Benchmark for Sr(NO3)2 (Pa-3)

### Static dielectric constant
| source | value | notes |
|---|---|---|
| expt. | 5.33 | 292 K, at 200 kHz |
| expt. | 5.18 | Sr(NO3)2 structure, single crystal, 298 K |
| expt. | 5.3 | cubic, single crystal |
| r²SCAN | 5.64 | calculated |
| r²SCAN+rVV10 | 5.37 | calculated |
| DFT-LDA | 5.6 | calculated |
| GGA-PBEsol | 6.34 | calculated |
| r²SCAN0 | 5.45 | calculated |
| B3LYP | 6.54 | calculated |
| BLYP | 7.56 | calculated |
| r²SCANh | 5.56 | calculated |
| HSE | 6.4 | calculated |
| revPBE+D3 | 6.73 | calculated |
| PBE0 | 6.36 | calculated |
| r²SCAN+D3 | 5.49 | calculated |
| PBE+D3 | 6.36 | calculated |
| GGA-PBE | 7.07 | calculated |

### Lattice constant a
| source | value | notes |
|---|---|---|
| expt. | 7.78 Å | 293 K |
| expt. | 7.822 Å | 173 K, diffraction |
| expt. | 7.83 Å | G2_1 type, cubic |
| expt. | 7.826 Å | cubic |
| vdW-DF2 | 7.909 Å | calculated |
| revPBE | 8.128 Å | calculated |
| r²SCAN0 | 7.74 Å | calculated |
| BEEF-vdW | 7.981 Å | calculated |
| r²SCAN+D4 | 7.732 Å | calculated |
| PBE0 | 7.845 Å | calculated |
| GGA-PBEsol | 7.749 Å | calculated |
| r²SCAN | 7.768 Å | calculated |
| HSE | 7.85 Å | calculated |
| GGA-PBE | 7.924 Å | calculated |
| DFT-LDA | 7.557 Å | calculated |
| r²SCANh | 7.758 Å | calculated |
| SCAN | 7.721 Å | calculated |
| r²SCAN+D3 | 7.727 Å | calculated |

### Shear modulus
| source | value | notes |
|---|---|---|
| expt. | 11.5 GPa | 293 K, Hill average of single-crystal elastic constants |
| expt. | 13.8 GPa | 298 K, Hill average of single-crystal elastic constants |
| HSE | 11.1 GPa | calculated |
| r²SCANh | 13.7 GPa | calculated |
| SCAN | 14.3 GPa | calculated |
| vdW-DF2 | 11.4 GPa | calculated |
| vdW-DF-cx | 13.5 GPa | calculated |
| GGA-PBE | 10.5 GPa | calculated |
| r²SCAN | 14 GPa | calculated |
| AM05 | 11.3 GPa | calculated |
| DFT-LDA | 17.1 GPa | calculated |
| revTPSS | 12.4 GPa | calculated |
| B3LYP | 9.56 GPa | calculated |
| rVV10 | 13.5 GPa | calculated |
| r²SCAN+D4 | 14.7 GPa | calculated |
| PBE0 | 11.3 GPa | calculated |

### Poisson's ratio
| source | value | notes |
|---|---|---|
| expt. | 0.302 | 298 K, Hill average of single-crystal elastic constants |
| expt. | 0.347 | 293 K, Hill average of single-crystal elastic constants |
| vdW-DF2 | 0.351 | calculated |
| GGA-PBE | 0.338 | calculated |
| revPBE | 0.33 | calculated |
| rev-vdW-DF2 | 0.333 | calculated |
| r²SCAN | 0.331 | calculated |
| DFT-LDA | 0.335 | calculated |
| r²SCAN0 | 0.336 | calculated |
| PBE0 | 0.34 | calculated |
| HSE | 0.341 | calculated |
| LAK | 0.314 | calculated |
| r²SCAN+rVV10 | 0.334 | calculated |
| GGA-PBEsol | 0.33 | calculated |
| r²SCAN+D3 | 0.333 | calculated |
| revTPSS | 0.32 | calculated |

### C11
| source | value | notes |
|---|---|---|
| expt. | 42.55 GPa | cubic, single crystal, 293 K |
| GGA-PBE | 38.1 GPa | calculated |
| revPBE+D3 | 38.6 GPa | calculated |
| r²SCAN | 48.5 GPa | calculated |
| PBE0 | 41.2 GPa | calculated |
| DFT-LDA | 59.5 GPa | calculated |
| HSE06+D3 | 47.1 GPa | calculated |
| GGA-PBEsol | 46 GPa | calculated |
| HSE | 40.7 GPa | calculated |
| vdW-DF3-opt2 | 48.5 GPa | calculated |
| r²SCANh | 48.1 GPa | calculated |
| PBE+D3 | 43.1 GPa | calculated |
| rVV10 | 48.7 GPa | calculated |
| LAK | 48.9 GPa | calculated |
| r²SCAN0 | 48.1 GPa | calculated |

### Electronic dielectric constant
| source | value | notes |
|---|---|---|
| expt. | 2.46 | - |
| r²SCAN0 | 2.36 | calculated |
| r²SCAN shifted to the HSE06 gap | 2.69 | calculated |
| r²SCAN | 2.47 | calculated |
| DFT-LDA | 2.74 | calculated |
| HSEsol | 2.43 | calculated |
| HSE06+D3 | 2.41 | calculated |
| r²SCAN, on the r²SCAN+rVV10 structure | 2.51 | calculated |
| r²SCAN with independent particles and G0W0's gap, on the r²SCAN structure | 2.43 | calculated |
| GGA-PBEsol | 2.61 | calculated |
| PBE0 | 2.35 | calculated |
| RPBE | 2.34 | calculated |
| HSE | 2.35 | calculated |
| GGA-PBE | 2.49 | calculated |
| B3LYP | 2.34 | calculated |

### Bulk modulus
| source | value | notes |
|---|---|---|
| expt. | 33.66 GPa | 293 K, from ultrasonic elastic constants |
| expt. | 33.7 GPa | at 293 K |
| GGA-PBEsol | 34.8 GPa | calculated |
| DFT-LDA | 46 GPa | calculated |
| PBE+D3 | 33.2 GPa | calculated |
| HSE | 31.1 GPa | calculated |
| r²SCAN+rVV10 | 41 GPa | calculated |
| GGA-PBE | 28.9 GPa | calculated |
| vdW-DF2 | 34.4 GPa | calculated |
| vdW-DF-cx | 33.6 GPa | calculated |
| PBE0 | 31.4 GPa | calculated |
| r²SCAN | 37 GPa | calculated |
| BLYP | 24.6 GPa | calculated |
| MS2 | 35 GPa | calculated |
| r²SCAN0 | 37.1 GPa | calculated |
| RPBE | 17.2 GPa | calculated |

### Transverse speed of sound
| source | value | notes |
|---|---|---|
| expt. | 2.152 km/s | 298 K, Hill average of single-crystal elastic constants |
| r²SCAN | 2.16 km/s | calculated |

### Longitudinal speed of sound
| source | value | notes |
|---|---|---|
| expt. | 4.04 km/s | 298 K, Hill average of single-crystal elastic constants |
| expt. | 4.047 km/s | 293 K, Hill average of single-crystal elastic constants |
| r²SCAN | 4.31 km/s | calculated |

### Density
| source | value | notes |
|---|---|---|
| expt. | 2.986 g/cm³ | - |
| GGA-PBEsol | 3.02 g/cm³ | calculated |
| r²SCAN | 3 g/cm³ | calculated |
| r²SCAN+rVV10 | 3.08 g/cm³ | calculated |
| HSE | 2.91 g/cm³ | calculated |